Calculated properties

We ran MACE-MPA-0 (machine-learned potential) on WMoO4 (Cmmm) (remark: doubtful: it relaxed to a cell whose proportions differ from the given one's by over 8%) and found that its volume is 12.6 Å³/atom.
When Mo3TaW4 (Cmmm) (+1% uniaxial strain along [010]) is calculated with PET-OMat-S (machine-learned potential), the volume is 16.3 Å³/atom.
We ran MACE-MPA-0 (machine-learned potential) on BiGaO2Te (I4mm) and found that its volume is 19.4 Å³/atom.
When N4Nb2TaZr (R-3m) is calculated with MACE-MPA-0 (machine-learned potential), the volume is 11.3 Å³/atom.
When AlO6Si2 (C222) (-3% biaxial strain in the (001) plane) is calculated with MACE-MPA-0 (machine-learned potential), the volume is 15.1 Å³/atom.
We ran DFT (r2SCAN) on HfZr6TiN8 (P2/m) (+3% uniaxial strain along [010]) and found that its volume is 11.9 Å³/atom.
We ran DFT (r2SCAN) on Bi2TiAlO6 (Fm-3m) (at 9 GPa) and found that its volume is 11.0 Å³/atom.
When rock-salt strontium monoselenide (at 4 GPa) is calculated with optB88-vdW, the volume is 28.6 Å³/atom. Measurements on SrSe (Fm-3m) at ambient pressure find a volume of 30.23 Å³/atom (diffraction).
When BiNa2SbSc (P4/nmm) (at 1 GPa) is calculated with DFT-PBEsol, the volume is 29.1 Å³/atom.
We ran optB86b-vdW on InGaN2 (R3m) and found that its volume is 13.6 Å³/atom.
We ran DFT-PBEsol on rock-salt caesium chloride (at 1.5 GPa) and found that its volume is 37.9 Å³/atom. In the lab, CsCl (Fm-3m) at ambient pressure shows a volume of 43.24 Å³/atom (diffraction).
When Hf2N5W3 (I4/mmm) is calculated with DFT-PBE, the volume is 10.9 Å³/atom.